HSE06 predicts that Sn2OF5 (space group C2/m) has an average volume per atom of 14.6 Å³/atom. In the lab, it shows a volume of 14.19 Å³/atom (293 K, diffraction).

r2SCAN+rVV10 predicts that Ca$_3$As$_4$ (space group No. 43) has an average volume per atom of 24.4 Å³/atom.